Calculated properties

Crystal  Space group  experimental value  Functional  Remark  Heat of formation [eV atom⁻¹]
tetragonal WRuIr2  I-4m2  -  DFT (r2SCAN)  -  -0.2
Fr2AgBiCl6  Fm-3m  -  GAM  doubtful: it includes the strain energy of another functional's geometry  -1.4
monoclinic CaPbHfZrO6  Cm  -  DFT (LDA)  -  -3.3
cubic Rb2AgBiCl6 (rubidium silver bismuth chloride)  Fm-3m  -  DFT (r2SCAN)  -  -1.5
orthorhombic TiCo5  Cmmm  -  DFT-PBEsol  -  -0.2
orthorhombic HfNb3Ta4Ge4  Amm2  -  DFT-PBEsol  -  -0.4
orthorhombic Al5PBi2Sb2  Imm2  -  PET-OMat-S (machine-learned potential)  -  -0.1
rhombohedral PtCu3  R-3m  PtCu3 (Pm-3m): formation enthalpy -43.19 kJ/mol (powder, direct synthesis calorimetry)  DFT-PBEsol  -  -0.1
orthorhombic YGa3N4  Pmm2  -  DFT-PBEsol  -  -0.7
rhombohedral YCd2NbO6  R3  -  SevenNet-l3i5+D3(BJ) (machine-learned potential)  -  -2.2
rhombohedral Mg2CdZnS4  R3m  -  hybrid DFT (HSE06)  -  -1.1
GeSnSe2  P4/mmm  -  SCAN  -  -0.2